| formula | symmetry | system | theory | remark | result | experiment |
|---|---|---|---|---|---|---|
| In2Sc3YN6 | C2 | silicon on the nitrogen site (site 1 of 3), substitution level 1/18 | MS-PBEl | - | calculated widest gap near the Fermi level 0.826 eV; calculated gap between filled and empty levels 0.000 eV | - |
| TiTa4C5 | R-3m | silicon on the carbon site (site 2 of 3), substitution level 1/20 | r2SCAN | - | substitution energy 4.09 eV | - |
| LiKS | P63/mmc | (11-20) facet, 8.3 Å thick film | r2SCAN | - | electron affinity 1.40 eV | - |
| LiNbO3-type zinc metatitanate | R3c | - | evGW0@r2SCAN | - | calculated widest gap near the Fermi level 5.451 eV; calculated gap between filled and empty levels 5.451 eV | ZnTiO3 (R-3): band gap = 3.1 eV |
| GaPt4Sc5 | P4/mmm | - | vdW-DF-C09 | - | calculated band gap 0.00 eV | - |
| CuPtBa | P-6m2 | strontium on the barium site, substitution level 1/8 | HSE06 | - | density of states within about 0.4 eV of the Fermi level 0.290 states/eV per atom | - |
| Na6H2Cl3F | Cm | - | HSE06 | - | mean distance from F to its 6 nearest neighbours 2.496 Å; mean distance from Cl to its 6 nearest neighbours 2.750 Å | - |
| AlPd4Ca2Ge3 | P-4m2 | - | r2SCAN | - | lattice constant a 4.206 Å; lattice constant c 10.53 Å | - |
| iron phosphate | C2 | silicon on the phosphorus site, substitution level 1/4 | PBEsol | doubtful | net spin moment of the cell 0.006 μB; largest spin moment on one atom 3.607 μB | - |
| Ni4PtFe2 | Cm | - | EAM (force field) | - | lowest optical phonon at the zone centre (negative if imaginary) 83.13 cm⁻¹ | - |
| WHfSi | Pnma | lithium on the tungsten site, substitution level 1/8 | r2SCAN | - | substitution energy 0.82 eV | - |
| AgCu5P | P4/mmm | neutral Cu vacancy (11-fold site), 28-atom cell, from the pure elements | PBEsol | - | defect formation energy 0.71 eV | - |
| ordered K0.6Na0.4I | Immm | (010) facet, 13.7 Å thick film | r2SCAN+D3(BJ)-ATM | - | electron affinity 1.36 eV | - |
| diamond (carbon) | - | (111) facet, 4.1 Å film with H-terminated surfaces | SCAN | - | ionization potential 4.22 eV | - |
| SeS2 | P1 | I substituting for S (site 1 of 4), 6.25% I | LDA | - | net spin moment of the cell 0.991 μB; largest spin moment on one atom 0.429 μB | - |
| ordered Sn0.5Ge0.5In2Te4 | C2/m | - | r2SCAN | - | density of states within about 0.4 eV of the Fermi level 0.245 states/eV per atom | - |
| barium orthovanadate | R-3m | aluminum on the vanadium site, substitution level 1/4 | PBEsol | - | net spin moment of the cell 2 μB; largest spin moment on one atom 0.407 μB | - |
| MgBeC | F-43m | - | WC | - | hole mass (harmonic mean over directions) 0.411 m_e; energy of mixing from Mg2C and Be2C in the Fm-3m structure 230.8 meV/atom | - |
| ordered InP0.625As0.375 | Cm | - | MACE-MPA-0+D3(BJ) (machine-learned potential) | - | shear modulus (Hill average) 25.47 GPa; Young's modulus (Hill average) 67.84 GPa; Poisson's ratio (Hill average) 0.332; Vickers hardness (empirical estimate) 3.846 GPa | - |
| tetragonal potassium manganese fluoride | I4/mcm | - | r2SCAN | - | largest spin moment on one atom 4.382 μB | KMnF3 (Pnma): ordered moment = 4.8 μB (for Mn, 10 K, neutron powder diffraction) |
| ordered AlP0.8Sb0.2 | I-4 | (100) facet, 17.7 Å thick film | PBEsol | - | surface energy 1.35 J/m² | - |
| AlCrMnO4 spinel | Imma | neutral manganese vacancy, 28 atoms per supercell | PBEsol | doubtful: the moment doesn't fit the electron count, so bands are partly filled on this k-mesh | calculated widest gap near the Fermi level 1.185 eV; calculated gap between filled and empty levels 0.000 eV | - |
| Al2InIr3 | P4/mmm | (110) facet, 4.2 Å thick film | MS1 | doubtful: it includes the strain energy of another functional's geometry | surface energy 2.30 J/m² | - |
| ordered CdS0.4Se0.4Te0.2 | Cm | - | HSE06 | - | volume 28.6 Å³ per atom | - |
| MoV2Ti | - | (110)-oriented slab, t ≈ 9 Å, outermost Ti atoms replaced with Zr | HSE06 | - | calculated band gap 0.00 eV | - |
| Fe9AlSi6 | C2/m | far configuration | r2SCAN+rVV10 | doubtful | net spin moment of the cell 30.39 μB | - |
| Al4RhLa2Ge2 | C2/m | neutral germanium vacancy, 36-site supercell, all Δμ = 0 relative to the elemental phases | MACE-MPA-0 (machine-learned potential) | - | defect formation energy 2.29 eV | - |
| CuAuPd4 | - | (110)-oriented slab, t ≈ 12 Å, outermost Au atoms replaced with Ag | optPBE-vdW | - | calculated band gap 0.00 eV | - |
| HgCu2GeTeS3 | Cm | - | r2SCAN | - | median energy of the optical transitions 3.161 eV; energy of mixing from Cu2HgGeS4 and Cu2HgGeTe4 in the I-42m structure 29.32 meV/atom | - |
| Al3GaW3Ge2 | C2 | (001) facet, 20.0 Å thick film | optPBE-vdW | - | work function 4.50 eV | - |
| RuFe4Si7 | Amm2 | far configuration | PET-OMat-S (machine-learned potential) | - | interaction energy of the pair (negative for attraction) 0.246 eV | - |
| Co8RhS8 | I4/mmm | phosphorus on the sulfur site (5-fold site), substitution level 1/16 | r2SCAN | - | density of states within about 0.4 eV of the Fermi level 0.473 states/eV per atom | - |